When ScPt6Cd (P4/mmm) is calculated with HSE, the volume is 15.8 Å^3/atom.

We ran BEEF-vdW on Sn9Ge3Si8 (C2, #5) and found that its volume is 28.0 Å^3/atom.

When Ba2IrCuAl4 (Amm2, #38) is calculated with r²SCAN, the volume is 23.9 Å^3/atom.

We ran r²SCAN on InNi4Ga3 (R-3m, #166) (uniaxially strained by +1.5% along [11-20]) and found that its volume is 12.9 Å^3/atom.

When GdScO3 (P63/mmc) is calculated with GGA-PBEsol, the volume is 13.7 Å^3/atom. As measured, GdScO3 (Pnma) has a volume of 12.47 Å³/atom (diffraction).

When Ru9Pt (P-6m2, #187) is calculated with GGA-PBEsol, the volume is 13.5 Å^3/atom.

We ran r²SCAN on Hf4C2AsS (P-6m2, #187) (uniaxially strained by -1% along [0001]) and found that its volume is 15.2 Å^3/atom.

When Al3BN2P2 (P3m1, #156) is calculated with r²SCAN, the volume is 13.1 Å^3/atom.

We ran HSE on UWN4 (P4/mmm, #123) and found that its volume is 10.7 Å^3/atom.

We ran GGA-PBEsol on Li3UO4 (I4/mmm) and found that its volume is 10.3 Å^3/atom.

When Rb3K2AgSb2 (R-3m, #166) is calculated with PET-OMAD-S (machine-learned potential), the volume is 38.1 Å^3/atom.

We ran PET-OMAD-S (machine-learned potential) on HfZrN2 (C2/m, #12) ((001)-plane biaxial strain: +1%) and found that its volume is 11.7 Å^3/atom.

We ran PET-MAD-S 1.6 (machine-learned potential) on Tl2ZnF4 (I4/mmm) (+2% biaxial strain in the (001) plane) and found that its volume is 17.1 Å^3/atom.

When Sr2InBi5 (Cmmm, #65) is calculated with BLYP, the volume is 35.7 Å^3/atom.

We ran r²SCAN on Ti3Te4 (C2/m, #12) (at p = 3 GPa) and found that its volume is 23.3 Å^3/atom.

When MoAu8 (I4/mmm, #139) is calculated with MACE-MPA-0 (machine-learned potential) (remark: doubtful: it relaxed to a cell whose proportions differ from the given one's by over 8%), the volume is 17.8 Å^3/atom.